Formula, Space group, System, Method, Remark, Result, expt.
CoCuAl2, No. 123, -, DFT (PBE), -, ΔE_f -0.41 eV per atom, -
WTi3Si4, Pmm2, -0.5% biaxial strain in the (010) plane, DFT (PBEsol), -, unit cell dimension a 2.957 Å; lattice parameter b 8.151 Å; length of lattice vector c 4.790 Å; crystallographic density D_x 6.325 g/cc; mean nearest-neighbour (NN) spacing 2.611 Å; minimum first-shell distance around Si 2.596 Å, -
RbBaMnO3, No. 64, -, PBE+U, -, ΔE_f -2.21 eV per atom, -
WMoN2, No. 156, -, PET-MAD-S 1.6 (machine-learned potential), -, V/N 10.1 Å³ per atom, -
GeZrO4, No. 65, "+2% uniaxial strain along [010], other dimensions held", DFT (PBEsol), -, lowest optical phonon frequency at Γ (imaginary shown as negative) 133.8 cm-1; mean high-frequency relative permittivity 4.967; directionally averaged long-wavelength refractive index 2.229, -
SnP, No. 194, started as NiAs type, DFT (PBE), -, mean Fermi speed 10.08 10⁵ m/s, -
Li2W2O7, P-1, -, optB88-vdW, -, electron effective mass 3.57 m_0, -
TaWRe2P4, No. 38, -, r2SCAN meta-GGA, -, V/N 14.5 Å³ per atom, -
orthorhombic CaCl2, No. 58, -, DFT (PBEsol), -, static relative permittivity 7.1, static permittivity = 10.5 (deformed rutile)
ZrTaSiGe, No. 25, -, PET-OMat-S (machine-learned potential), -, B_0 137 GPa, -
Pb3HfZr2O9, No. 156, -, r2SCAN+rVV10, -, electron effective mass 0.36 m_0, -
MnFe3, No. 166, -, PET-OMat-S (machine-learned potential), without LO-TO splitting, highest-frequency Γ mode without LO–TO splitting 323 cm-1, -
Pb5S2Se2Te, No. 38, -, PBE0, -, theoretical bandgap 1.25 eV, -
calcite-type MgCO3, -, -, DFT (PBE), without LO-TO splitting, highest-frequency Γ mode without LO–TO splitting 1416 cm-1, "highest zone-centre phonon = 1446 cm⁻¹ (single crystal, Raman)"
GaAlBN3, No. 156, at 8 GPa, DFT (PBE), -, unit cell dimension a 2.956 Å; length of lattice vector c 7.249 Å; crystallographic density D_x 4.527 g/cc; mean nearest-neighbour (NN) spacing 1.721 Å; minimum first-shell distance around Al 1.838 Å; distance from Al to its farthest first-shell neighbor 1.872 Å, -
SrHgPI, No. 25, -, DFT (PBE), without LO-TO splitting, highest-frequency Γ mode without LO–TO splitting 316 cm-1, -
ScLuO3, P3m1, -1% uniaxial strain along [1-100], DFT (PBEsol), -, V/N 11.5 Å³ per atom, -
TaNbRu2, No. 99, at 2 GPa, DFT (PBEsol), "doubtful: the average over energy may be far from the value at the Fermi level itself, and can even change the other way", DOS near E_F (about ±0.4 eV) 0.855 states/eV per atom, -
W2Mo2SeS7, Cm, +3% biaxial strain in the (100) plane, rev-vdW-DF2, -, theoretical bandgap 0.28 eV, -
Nb2Se3S, -, freestanding sheet, DFT (PBEsol), -, vacuum work function 5.71 eV, -
In6AsSb5, No. 8, -, MACE-MPA-0 (machine-learned potential), -, V/N 35.0 Å³ per atom, -
Mn2SSe, No. 166, spins ferromagnetic, RPBE, -, magnetic moment 2.28 Bohr magnetons per atom, -
CsBaBr3, Pnma, -, DFT-LDA, -, V/N 37.2 Å³ per atom, -
Sr2NbTiO6, No. 123, -0.5% biaxial strain in the (001) plane, PW91, -, theoretical bandgap 0.00 eV, -